First-principles data

According to r²SCAN, the (111) facet of Fe₆CoAl intermetallic (space group #123) has a surface energy of 2.49 J/m². According to r2SCAN+rVV10, LaBiOS2 (space group P4/nmm) has a calculated least direct gap of 1.02 eV. As measured, LaBiOS2 (P4/nmm) has an optical gap of 1.0 eV (from a Tauc plot that assumes a direct transition, at an unstated temperature, by diffuse reflectance, on a powder). According to r2SCAN+D4, C₁₄H₇O₃N₂Cl₂F (space group #2) has an energy of formation of -0.21 eV per atom. At the r²SCAN level, the (102) facet of ordered MgGe₀.₅Si₀.₅N₂ (space group #121) shows a surface energy of 1.84 J/m². According to r²SCAN, scandium magnesium hydride (Sc₂MgH₂) (space group #139) has a volume of 14.6 Å³ per atom. At the r2SCAN+U level, thallium iron oxide (TlFeO₃) (space group #62) shows an energy of formation of -1.26 eV per atom. According to r2SCAN+U, sodium zinc oxide (Na₄ZnO₃) (space group #9) has a calculated least direct gap of 1.77 eV. According to r²SCAN, Sc₄CoNi₂ intermetallic (space group #139) has a volume of 17.0 Å³ per atom. According to diffusion Monte Carlo on cohesion (with LDA's fixed nodes), SrBe2N2 (space group I4/mcm) has a cohesive energy by diffusion Monte Carlo of 4.85 eV per atom. At the r2SCAN+rVV10 level, actinium bismuth selenide (AcBiSe) (space group #129) shows an energy of formation of -1.69 eV per atom. At the r2SCAN+rVV10 level, zirconium tin telluride (ZrSnTe₄) (space group #36) shows a bulk modulus of 26 GPa. According to r2SCANh, scandium indium sulfide (ScInS₂) (space group #194) has a calculated band gap of 1.08 eV.